{"formula": "Cu₂Y₂Te", "sg": "#187", "xc": "PET-OMat-S (machine-learned potential)", "formation energy from the elements [eV atom⁻¹]": -0.71}
{"formula": "Ti2NbTe4", "sg": "C2/m", "case": "+0.75% biaxial strain in the (001) plane", "xc": "PBEsol", "longest center-to-vertex distance in the Nb coordination polyhedron [angstrom]": 3.183, "perpendicular strain ε_⊥ along the (001) normal [%]": -0.389}
{"formula": "ZnCd₆", "sg": "#148", "xc": "PBEsol", "lowest optical phonon frequency at Γ (imaginary shown as negative) [cm^-1]": 34.63}
{"formula": "V₃B₂", "sg": "#127", "case": "ε_biax = +1.6% in the (001) plane, all other strains zero", "xc": "r2SCAN", "average nearest-neighbor distance ⟨d_NN⟩ [angstrom]": 2.108, "smallest first-neighbour distance of boron [angstrom]": 1.810, "longest center-to-vertex distance in the B coordination polyhedron [angstrom]": 1.810}
{"formula": "Ca4AsSe2Cl", "sg": "I4/mmm", "xc": "r2SCAN", "compression modulus [GPa]": 46}
{"formula": "Ca₂Cs₂PAs", "sg": "#99", "xc": "LAK", "effective mass of electrons [mₑ]": 0.57}
{"formula": "As2S3", "sg": "P21/m", "lab value": "As2S3 (amorphous): Debye temperature = 165 K (low-temperature limit)", "xc": "SOGGA", "θ_D from elastic constants [K]": 277.8}
{"formula": "tetragonal InAgSe₂", "case": "ε_biax = +1% in the (110) plane, all other strains zero", "xc": "HSE06", "average nearest-neighbor distance ⟨d_NN⟩ [angstrom]": 2.635, "smallest first-neighbour distance of silver [angstrom]": 2.694, "longest center-to-vertex distance in the Ag coordination polyhedron [angstrom]": 2.698}
{"formula": "Hf₄N₂AsS", "sg": "#187", "case": "in the Hf₄C₂AsS lattice", "xc": "MS-PBEl", "power reflection coefficient at 589 nm [%]": 56.14, "refractive index at 589 nm": 3.265, "optical constant k at λ = 589 nm": 3.404, "refractive index at 193 nm": 2.119, "optical constant k at λ = 193 nm": 1.600}
{"formula": "CuAg₂PO₄", "sg": "#1", "case": "-0.8% strain applied along the [001] axis", "xc": "HSE06", "longest center-to-vertex distance in the Ag coordination polyhedron [angstrom]": 2.759}
{"formula": "Zr₅Si₄", "sg": "#166", "lab value": "Zr5Si4 (P41212): density = 5.682 g/cm³ (X-ray)", "xc": "r2SCAN", "unit cell dimension a [angstrom]": 3.961, "lattice parameter c [angstrom]": 40.32, "ρ [g/cm3]": 5.169, "average nearest-neighbor distance ⟨d_NN⟩ [angstrom]": 2.659, "smallest first-neighbour distance of silicon [angstrom]": 2.608, "longest center-to-vertex distance in the Si coordination polyhedron [angstrom]": 2.754}
{"formula": "CaSrNI", "sg": "#187", "case": "P3m1 atomic arrangement with 0% mixed pairs", "xc": "r2SCAN", "configurational energy (P63mc ordering taken as zero) [meV atom⁻¹]": 0.776}
{"formula": "SnAg₂BaSe₃Te", "sg": "#1", "case": "ε_biax = -3% in the (001) plane, all other strains zero", "xc": "HSE06", "calculated smallest direct gap [eV]": 1.008, "E_strained − E_unstrained [meV atom⁻¹]": 11.64, "average in-plane stress (σ_xx + σ_yy)/2 (tensile > 0) [GPa]": -2.108}
{"formula": "Cr₂Sr₃O₈", "sg": "#166", "lab value": "volume = 13.89 Å³/atom (diffraction)", "xc": "r2SCAN", "volume per atom [Å3/atom]": 13.9}
{"formula": "W₂SrBaO₈", "sg": "#82", "xc": "TPSS", "formation energy from the elements [eV atom⁻¹]": -2.60}
{"formula": "Nb₂SSeTe₂", "sg": "#156", "case": "P3m1 atomic arrangement with 31% mixed pairs", "xc": "LDA", "remark": "doubtful: it includes the strain energy of another functional's geometry", "ΔE relative to the P3m1 ordered structure (8% unlike pairs) [meV atom⁻¹]": -7.315}